Rb2KAsF6 (Fm-3m), on the lattice of Rb2KInF6 / HSEsol / calculated energy gap: 5.8 eV
ErPtBi (F-43m) / revPBE / calculated energy gap: 0.0 eV
Gd2O3 (P-3m1), on the lattice of La2O3 / HSEsol / calculated energy gap: 4.8 eV; vs lab value: unstrained Gd2O3 (bixbyite, Ia-3): band gap = 5.3 eV
BaSrZr2O6 (Fm-3m) / PW91 / calculated energy gap: 3.1 eV
1T-SnSe2, +3% uniaxial strain along [1-100], other dimensions held / HSE06@PBE / calculated energy gap: 0.8 eV; vs lab value: unstrained SnSe2 (CdI2 type, P-3m1): band gap = 1.03 eV (single crystal, 77 K, indirect, forbidden transitions, phonon energy ignored, optical absorption edge)
ordered In0.5Al0.5N (P3m1), -0.5% uniaxial strain along [0001] / HSE06@PBE / calculated energy gap: 2.1 eV; vs lab value: In0.5Al0.5N (alloy, wurtzite, P63mc): optical gap = 2.56 eV (film, sputtered on sapphire, degenerate n-type 10^20-10^21 cm-3, Burstein-Moss shifted)
Sc2GaAlO6 (Cm) / HSE06 hybrid DFT (remark: doubtful: the k-points may have missed a band edge, or a crossing of bands) / calculated energy gap: 4.7 eV
Ge2Si (P3m1), -0.75% uniaxial strain along [11-20] / GGA-PBEsol / calculated energy gap: 0.3 eV
CdAs2 (I4_122), +2% biaxial strain in the (001) plane, other dimensions held / PBEsol+D3(BJ) / calculated energy gap: 0.3 eV; vs lab value: unstrained CdAs2 (I4122): band gap = 1.0 eV (approximate value, crystalline)
HfWO5 (Pmm2), -1% biaxial strain in the (001) plane / HSE06@PBE / calculated energy gap: 1.1 eV
Al4PAs2Sb (R3m), +0.5% uniaxial strain along [0001] / B3LYP / calculated energy gap: 1.7 eV
MnSe (F-43m), spins alternating (001) planes / AM05 / calculated energy gap: 0.8 eV; vs lab value: MnSe (F-43m): band gap = 3.4 eV (film)